Crystal, Symmetry, Method, Result, expt.
Zr4Fe7Si6, Im-3m, DFT-r2SCAN, mean atoms-in-molecules (AIM) charge on Zr 1.58 e; mean atoms-in-molecules (AIM) charge on Fe -0.29 e; mean atoms-in-molecules (AIM) charge on Si -0.72 e, -
PbCoPuO6, P-31c, r2SCAN+U, Pu spin moment magnitude (with SOC) 1.10 μ_B, -
Rb2Tl2PbCl6, C2/m, r2SCAN+SOC, valence-band spin splitting 0.00 meV; valence-band spin-splitting coefficient α 0.00 eV Å; SOC-induced conduction-band spin splitting 0.00 meV; spin-splitting strength α in the conduction band 0.00 eV Å, -
Li3Ca2OsO6, C2/m, DFT-HSE06, calculated E_g^dir 2.99 eV, -
ZrTi2Pd, P4/mmm, DFT-r2SCAN, bulk modulus B 126 GPa, -
NdCoB5O10, P2_1/c, r2SCAN+U, effective density of states at the valence band edge at 300 K 8.7e+20 cm⁻³; energy offset ΔE to the next same-spin valence band 0.00 eV; E_VBM − E_VBM(opposite spin) 0.21 eV, -
CsFe2F6, Pnma, r2SCAN+U, conduction-band density-of-states effective mass 37 m_0; effective density of states for electrons at T = 300 K 5.7e+21 cm⁻³; spacing of the two lowest conduction bands in the spin channel of the CBM 0.00 eV; effective hole mass for density of states calculations 33 m_0; effective density of states at the valence band edge at 300 K 4.8e+21 cm⁻³; energy offset ΔE to the next same-spin valence band 0.00 eV, -
AgCuRuF6, P4_2nm, DFT-r2SCAN, ruthenium electric field gradient (V_zz) 12.9 ×10²¹ V/m²; electric field gradient asymmetry η at the ruthenium nucleus 0.99; magnitude of e²qQ/h at the Ru site 144 MHz; highest-frequency Ru NQR line 38.0 MHz, -
Zr2Cr4Si5, Ibam, DFT-r2SCAN, volume 14.1 A^3/atom, volume = 13.99 Å³/atom (diffraction)
Ca4InGe4, C2/c, DFT-r2SCAN, mean atoms-in-molecules (AIM) basin volume for Ca 15.1 Å³; mean atoms-in-molecules (AIM) basin volume for In 30.3 Å³; mean atoms-in-molecules (AIM) basin volume for Ge 32.4 Å³, -
Ba2MgZn3Ga4, P-4m2, DFT-r2SCAN, imaginary part of the dielectric constant due to interband transitions at 0.5 eV 40; imaginary part of the dielectric constant due to interband transitions at 0.75 eV 27; imaginary part of the dielectric constant due to interband transitions at 1 eV 27; imaginary part of the dielectric constant due to interband transitions at 1.25 eV 21; imaginary part of the dielectric constant due to interband transitions at 1.5 eV 17; imaginary part of the dielectric constant due to interband transitions at 2 eV 15, -
BaYSe2, R3m, r2SCAN+rVV10, Fermi-level density of states 0.60 per eV per atom, -